Q: What does vdW-DF-C09 give for BaIn3Mg (space group I-4m2)?
A: The calculated Eg is 0.0 eV.

As measured, bulk Sc5Si3 (P63/mcm) has a band gap of 0 eV (metallic, no gap).
Q: What does DFT-HSE06 give for a (101)-oriented surface of Sc5Si3 (space group I4/mcm) (film thickness 7.1 Å)?
A: The calculated Eg is 0.0 eV.

Task: estimate the DFT-PBEsol result for CaO8Sn2Sr3 (space group Amm2).
Answer: calculated Eg 2.8 eV

Task: estimate the TASK result for AsLi3 (space group P63/mmc).
Answer: calculated Eg 1.7 eV

Task: estimate the DFT-HSE06 result for a (010)-oriented surface of Br5P (space group Pbcm) (film thickness 8.8 Å).
Answer: calculated Eg 2.7 eV

In experiments on bulk GaNbO6Sr2 (I4/m), the band gap is 3.8 eV (powder, diffuse reflectance).
Task: estimate the N12 result for a (100)-oriented surface of GaNbO6Sr2 (space group I4/m) (film thickness 5.5 Å).
Answer: calculated Eg 3.3 eV

Q: What does DFT (LDA) give for a (110)-oriented surface of PdRh4Ti5 (space group P4/mmm) (film thickness 8.2 Å)?
A: The calculated Eg is 0.0 eV.

Q: What does r²SCAN+SOC give for Cu5HfSc4 (space group P4/mmm)?
A: The calculated Eg is 0.0 eV.

Q: What does DFT (LDA) give for Ag3Sc3Se4Te2 (space group C2/m)?
A: The calculated Eg is 0.4 eV.

Q: What does DFT-PBEsol give for GeRu5Sc6 (space group Immm)?
A: The calculated Eg is 0.0 eV.

Task: estimate the r²SCAN-L result for RhV4 (space group C2/m).
Answer: calculated Eg 0.0 eV

Task: estimate the DFT-HSE06 result for In2Rh (space group P-62m).
Answer: calculated Eg 0.0 eV